Compound; Space group; Case; measured; Functional; Remark; Result
O2SSc2; P6_3/mmc; -; -; mBJ; -; computed difference between the lowest direct gap and the fundamental band gap in mBJ 0.52 eV
LaN2; Immm; -; -; PBEsol; -; computed energy band gap 0.0 eV
monoclinic BaCO3; P2_1/m; temperature: 300; BaCO3 (Pnma): thermal conductivity 2.3 W/(m K) (polycrystal, 99% dense, 308 K, steady state); Boltzmann equation in r2SCAN; -; "average κ_L (r2SCAN, 300 K) 1.87 W m-1 K-1; minimum over directions of the lattice thermal conductivity κ_l at 300 K from r2SCAN Boltzmann transport 1.33 W m-1 K-1; ratio of maximum to minimum directional lattice thermal conductivity at 300 K from the Boltzmann transport equation with the r2SCAN functional 1.66; ⟨Γ/ω⟩ (phonon BTE, r2SCAN, 300 K) 7.4 %; r2SCAN BTE coherent share of κ_lat at 300 K 11 %"
As3SiZr2; P-4m2; -; -; PBE; -; heat of formation -0.8 eV per atom
sodalite-type B3C3La; -; -; -; r2SCAN; without LO-TO splitting; ω_max(Γ) 901 cm-1
TlTaBr5Cl3; P1; -; -; r2SCAN+rVV10; -; "frequency of the lowest Γ-point optical mode 21 cm-1; maximum zone-center phonon frequency with LO-TO splitting 380 cm-1"
N2Sr; I4/mmm; -; -; time-dependent r2SCAN; -; TDDFT principal electron energy-loss peak position 30.8 eV
As2KLiZn2; P-3m1; -; -; r2SCAN; -; "maximum zone-center phonon frequency without the nonanalytic correction 292 cm-1; wavenumber of the most intense Raman band 227 cm-1; scattering efficiency S of the strongest band at Raman shifts above 50 cm⁻¹ 2606.3 10⁻⁹ per cm and steradian; total Raman dS/dΩ (non-LO modes with ω > 50 cm⁻¹) 4321.5 10⁻⁹ per cm and steradian; integrated intensity of the strongest Raman mode normalized to the total spectral area 60 %"
TcO2F3; P21/c; -; -; r2SCAN+rVV10; -; "theoretical density 4.01 g/cc; formation energy ΔE_cp relative to the most competing phases 8 meV/atom; E_coh per atom 4.42 eV per atom"
Cs2O3Pb2; Cmcm; -; -; r2SCAN+rVV10; -; mean atomic volume 26 Å³/atom
MgPt7; Fm-3m; -; -; r2SCAN; -; total magnetic moment per atom 0.0 Bohr magnetons per atom
NbBe2; Fd-3m; -; -; PBEsol; -; isochoric thermal pressure coefficient γ_V at 300 K calculated with PBEsol 3.43 MPa/K
CNiY; P4_2/mmc; -; -; r2SCAN, Reuss's bound at 300 K; -; bulk modulus (Reuss bound) at 300 K calculated with r²SCAN 136.4 GPa
BeLi2Si; P6_3mc; -; -; r2SCAN; -; heat of formation -0.2 eV per atom
CuPtSn2; P-3m1; -; -; PBEsol; -; "phonon-limited resistivity along the most conductive direction at 300 K 8.12 μΩ-cm; electrical resistivity anisotropy ratio (max/min) 1.61; resistivity due to phonon scattering at 77 K, calculated with Ziman's formula 1.91 μΩ-cm; temperature coefficient of the phonon-limited resistivity at 300 K 0.35 % per K; τ_Drude(300 K) 10.9 fs; unscreened plasma energy ħω_p calculated with the PBEsol functional 6.94 eV"
I2Pt; C2/m; -; I2Pt (phase not stated): formation enthalpy -16.7 kJ/mol (298 K); r2SCAN+D4; -; heat of formation -0.1 eV per atom
O6Sb2U; C2/m; -; -; r2SCAN+rVV10; -; "VB1–VB2 splitting at the VBM 1.49 eV; smallest vertical gap to the next band up among states near the conduction band edge 0.00 eV; smallest separation ΔE_min to the next band for near-edge hole states 1.18 eV"
ClH2O2Tm; P2_1/m; -; volume 11.73 Å³/atom (140 K, diffraction); vdW-DF-cx; -; mean atomic volume 11 Å³/atom
Ba4Sn3; I-43d; -; -; a learned potential, quasi-harmonic to first order, on a structure that the potential relaxed and DFT didn't; -; "mean linear thermal expansivity at 300 K calculated with a machine-learned force field (MLFF) 16.0 ×10⁻⁶ K⁻¹; MLIP-predicted mean CLTE, 300 K to 1000 K 16.2 ×10⁻⁶ K⁻¹; average Grüneisen parameter at 300 K from a machine-learning potential 1.22; thermal pressure coefficient at 300 K from a machine-learning potential 1.23 MPa/K; MLIP-predicted coefficient of thermal expansion α_a at 300 K 16.0 ×10⁻⁶ K⁻¹; MLIP-predicted axial thermal expansion coefficient α_b at 300 K 16.0 ×10⁻⁶ K⁻¹"
Sr2SeS; R-3m; -; -; HSE06; -; total magnetic moment per atom 0.0 Bohr magnetons per atom
O5SeTi; Pnma; -; -; HSE06; -; computed energy band gap 3.9 eV
BMoNb2; Cmcm; -; -; r2SCAN; -; "theoretical density 8.62 g/cc; formation energy ΔE_cp relative to the most competing phases 42 meV/atom; electronic density of states at the Fermi level N(E_F) 0.49 per eV per atom"
KMg(CO3)F; P-6; -; -; r2SCAN; -; total magnetic moment per atom 0.0 Bohr magnetons per atom
CHfInTi; P6_3mc; -; -; r2SCAN+rVV10; -; heat of formation -0.8 eV per atom